DFT (PBEsol) predicts that PtCu2Te6 [P-31m] has a density of states within about 0.2 eV of the Fermi level of 0.471 states/eV per atom. RPA@r²SCAN predicts that Pd2AsTe [P-6m2, #187] has a formation energy of -0.29 eV per atom. r²SCAN+D3(BJ) predicts that TiMo3SSe7 [Cm] (at 4 GPa) has a lattice constant a of 25.05 Å, a lattice constant b of 3.276 Å, a lattice constant c of 5.710 Å, a density of 6.700 g/cm³, a mean distance to the nearest neighbour of 2.478 Å and a shortest distance from Se to its first shell of neighbours of 2.505 Å. DFT (PBEsol) gives Sc5Co4Sb [P4/mmm, #123] a formation energy of -0.40 eV per atom. HSE06 hybrid DFT predicts that NbMo [Pm-3m, #221] has a density of states within about 0.2 eV of the Fermi level of 0.504 states/eV per atom, a mean Fermi velocity of 9.505 10⁵ m/s, a shear modulus (Hill average) of 63.63 GPa, a Young's modulus (Hill average) of 175.1 GPa, an elastic constant C11 of 408.4 GPa and an elastic constant C12 of 147.8 GPa. r2SCAN meta-GGA gives Ba2SbTaO6 [C2/m, #12] a formation energy of -2.78 eV per atom. PET-OMAD-S (machine-learned potential) gives SiTe2 [Pa-3] (+1.6% uniaxial strain along [111]) a volume of 25.6 Å³ per atom. PBEsol+DMFT gives HRhS2 [Pmn21] (-1.6% biaxial strain in the (010) plane) a largest lasting moment of a d shell in the paramagnet of 0.021 μB and a largest instantaneous moment of a d shell of 1.171 μB. PET-OMat-S (machine-learned potential) gives InAs [Pa-3] a shear modulus (Hill average) of 24.43 GPa, a Young's modulus (Hill average) of 62.29 GPa, an elastic constant C11 of 79.44 GPa, an elastic constant C12 of 29.44 GPa, an elastic constant C44 of 24.06 GPa and a Poisson's ratio (Hill average) of 0.275. Experiment gives InAs (F-43m) a Young's modulus of 74 GPa and a Poisson's ratio of 0.28 (polycrystal). Experiment gives InAs (zincblende, F-43m) a shear modulus of 31.4 GPa (isotropic polycrystal average). TPSS gives PtIrNi2Al4 [Pmm2, #25] a density of states within about 0.2 eV of the Fermi level of 0.340 states/eV per atom. r²SCANh gives CsTmS2 [R-3m, #166] (-1% (0001) biaxial strain) a net magnetic moment of 0.50 μB per atom. r²SCAN+D3(BJ) predicts that C18H12P4 [P-1, #2] (under 3 GPa pressure) (remark: doubtful: the gap is so narrow that the bands may be inverted) has a hole mass (harmonic mean over directions) of 0.361 m_e. r2SCAN meta-GGA predicts that Hf5IrGa2 [I4/mmm, #139] has a density of 13.66 g/cm³, a mean distance to the nearest neighbour of 2.860 Å, a lattice constant a of 4.828 Å, a lattice constant c of 12.77 Å and a mean distance from the Hf site to its 14 nearest neighbours of 3.082 Å. r²SCAN+D3(BJ) predicts that ordered SbScSe1.5Te1.5 [R3m, #160] (-1% (0001) biaxial strain) has an energy relative to the unstrained cell of 1.832 meV/atom and a mean in-plane stress, positive in tension of -1.024 GPa. SevenNet-l3i5 (machine-learned potential) predicts that LaTiNbO6 [P-31c, #163] has a volume of 13.9 Å³ per atom. PET-OMat-S (machine-learned potential) gives Nb3Sb [Pm-3n, #223] (-1% [001] uniaxial strain) a volume of 18.8 Å³ per atom. Experimentally, unstrained Nb3Sb (Pm-3n) has a volume of 18.19 Å³/atom (diffraction).